DFT results

## Sc3GaO, (110) film, about 13 Å thick (on the ordered crystal's own axes), with In for the outermost Sc
r2SCAN meta-GGA results
electronic density of states near the Fermi level (within about 0.2 eV): 0.533 states/eV per atom

## Fe4 Rh1 Zr5 in P4/mmm, no. 123
GGA-PBEsol results
remark: without LO-TO splitting
highest optical phonon frequency at Γ: 251 cm⁻¹

## Ag2GaBO4 in I-4, (100) surface, 9.7 Å film
HSE06 hybrid DFT results
IP: 6.00 eV

## Al2 In3 Ti3 in P-62m, no. 189, (10-10) surface plane, 6.4 Å slab
r²SCAN+rVV10 results
surface energy σ: 1.62 J/m^2

## Al1 Ca1 Si1 Zn2 in I-4m2, no. 119, (100) surface plane, 10.0 Å slab
GGA-PBEsol results
WF: 3.84 eV

## In1 Ni2 Pd1 Sb1 in P3m1, no. 156, (11-20) surface plane, 6.3 Å slab
HSE06 hybrid DFT results
remark: doubtful: it includes the strain energy of another functional's geometry
surface energy σ: 1.11 J/m^2

## SrHN in I4mm
rev-vdW-DF2 results
remark: doubtful: it includes the strain energy of another functional's geometry
E_form: -0.77 eV per atom

## Bi1 Se2 in C2/m, no. 12, 2D slab, 2L
HSEsol+SOC results
electron affinity: 4.30 eV

## Nb1 S4 Ti1 in P2/m, no. 10
GFN1-xTB (tight binding) results
remark: doubtful: it relaxed to a cell whose proportions differ from the given one's by over 8%
mean atomic volume: 16.0 Å³/atom

## Al2 In2 N3 P1 in Pm, no. 6, neutral phosphorus monovacancy (V_P) (next to 2 Al and 2 In), 32-atom simulation cell
HSE06 hybrid DFT results
calculated widest DOS gap near the Fermi level EF: 0.662 eV
calculated HOMO-LUMO energy gap ΔEHL: 0.000 eV

## Ti4In2C in I41/amd, (001) surface, 12.7 Å film
BLYP results
electronic density of states near the Fermi level (within about 0.2 eV): 1.074 states/eV per atom

## monoclinic HfO2 in P2_1/c, no. 14
HSE06 hybrid DFT results
lattice parameter a: 5.127 Å
length of lattice vector b: 5.175 Å
cell parameter along the c axis: 5.301 Å
lab value: a = 5.117, b = 5.175, c = 5.291 Å (on the paper's own axes)

## Na4 Np1 O5 in I4/m, no. 87, neutral oxygen monovacancy (V_O) (6-fold site), 30-atom simulation cell
HSE06 hybrid DFT results
remark: doubtful
calculated widest DOS gap near the Fermi level EF: 2.286 eV

## Sc4CSn2 in I4/mmm, (001) surface, 22.2 Å film
HSE06 hybrid DFT results
WF: 3.47 eV

## Sc3CoAl5 in Amm2
HSE06 hybrid DFT results
electronic density of states near the Fermi level (within about 0.4 eV): 0.361 states/eV per atom

## Ca1 S3 Sn2 in I4/mmm, no. 139
PET-OMAD-S (machine-learned potential) results
c44: 10.33 GPa
ν_VRH: 0.311
polycrystalline longitudinal elastic wave velocity vl: 4.561 km s⁻¹
transverse sound velocity vt of the polycrystalline aggregate: 2.387 km s⁻¹
Debye temperature from elastic constants: 277.9 K

## Cu4MnTe4 in I-42m, (001) surface, 17.7 Å film
GGA-PBEsol results
mean nearest-neighbour (NN) spacing: 2.509 Å
separation of the film's two opposite outermost atomic planes: 16.82 Å
shortest nearest-neighbor distance: 2.433 Å

## Al4 Au3 Mg1 Sr2 in P-4m2, no. 115, neutral magnesium-on-gold antisite defect (Mg_Au) (4-fold site), 30-atom simulation cell
HSE06 hybrid DFT results
electronic density of states near the Fermi level (within about 0.4 eV): 0.414 states/eV per atom

## Co4 Cu2 Ni1 in R3m, no. 160, (11-20) surface plane, 3.7 Å slab
WC results
net magnetic moment μ: 1.16 μB per atom

## Ir2 Rh7 in P-31m, no. 162, (11-20) surface plane, 9.3 Å slab
HSE06 hybrid DFT results
WF: 4.85 eV

## Ag3Sn4 in C2/m, (001) surface, 16.6 Å film
HSE06 hybrid DFT results
remark: doubtful
electronic density of states near the Fermi level (within about 0.2 eV): 0.333 states/eV per atom

## Ge1 Se3 Sr1 in C2/m, no. 12, (001) surface plane, 9.4 Å slab
HSE06 hybrid DFT results
remark: doubtful: it includes the strain energy of another functional's geometry
surface energy σ: 0.14 J/m^2

## Nb2 Sb1 Ti1 in P4_2/mmc, no. 131, neutral antimony-on-titanium antisite defect (Sb_Ti), 32-atom supercell, elemental reference states
HSE06 hybrid DFT results
remark: doubtful: it includes the strain energy of another functional's geometry
E_form: 0.67 eV

## double perovskite Ba2CoWO6
WC results
net magnetic moment μ: 0.30 μB per atom
lab value: saturation moment per atom 0.21 μB (in a saturating field, 1.6 K, pulsed-field magnetization)